## monoclinic KBaPdF6 (Cm)
DFT-r2SCAN results
volume: 14.8 Å³/atom

## monoclinic C7H5Cl2NO (Cc)
r²SCAN+rVV10 results
volume: 11.8 Å³/atom
experimental value: volume = 12.56 Å³/atom (213 K, diffraction)

## triclinic CaI4 (P-1)
r²SCAN+rVV10 results
volume: 39.6 Å³/atom

## YMgPd2As2 (P63/mmc)
DFT-r2SCAN results
volume: 18.2 Å³/atom

## monoclinic Y5SbS5 (C2/m)
r²SCAN+rVV10 results
volume: 24.6 Å³/atom

## CsPtO2 (Cmcm)
r²SCAN+rVV10 results
volume: 23.8 Å³/atom

## tetragonal Sr2Ru7B8 (P4_2/m)
DFT-r2SCAN results
volume: 12.4 Å³/atom
experimental value: volume = 12.40 Å³/atom (diffraction)

## Cu3Mn(SeO3)4 (P-1)
r²SCAN+U results
volume: 11.9 Å³/atom

## monoclinic Ca3Au3Ga (C2/m)
DFT-r2SCAN results
volume: 23.9 Å³/atom

## Fe3OF7 (Cc)
r²SCAN+U results
volume: 13.6 Å³/atom

## ThNiCd (Cmcm)
DFT-r2SCAN results
volume: 21.8 Å³/atom

## tetragonal Sc5Co2Au (I4/mcm)
DFT-r2SCAN results
volume: 18.9 Å³/atom

## monoclinic K2AmF7 (C2/c)
DFT-r2SCAN results
volume: 14.8 Å³/atom

## hexagonal Y2Au3Al6 (P-62m)
DFT-r2SCAN results
volume: 19.7 Å³/atom

## triclinic NiPd2Zn9 (P-1)
DFT-r2SCAN results
volume: 13.7 Å³/atom

## monoclinic Ba4O3F2 (C2/m)
DFT-r2SCAN results
volume: 23.4 Å³/atom

## orthorhombic KPa2S5 (Immm)
r²SCAN+rVV10 results
volume: 24.8 Å³/atom

## cubic Y4Rh7Bi6 (Im-3m)
DFT-r2SCAN results
volume: 21.0 Å³/atom

## monoclinic Ag4Al3 (C2/m)
DFT-r2SCAN results
volume: 16.4 Å³/atom

## tetragonal Ba2RhO3F (P4/nmm)
DFT-r2SCAN results
volume: 16.1 Å³/atom

## hexagonal HfIrGe (P-62m)
DFT-r2SCAN results
volume: 17.0 Å³/atom

## monoclinic C12H8CuN4O2 (P2_1)
r²SCAN+rVV10 results
volume: 10.5 Å³/atom

## monoclinic C14H8F6N2 (P2_1/c)
r²SCAN+rVV10 results
volume: 10.1 Å³/atom

## monoclinic Li2Pb3Br8 (C2/m)
r²SCAN+rVV10 results
volume: 32.3 Å³/atom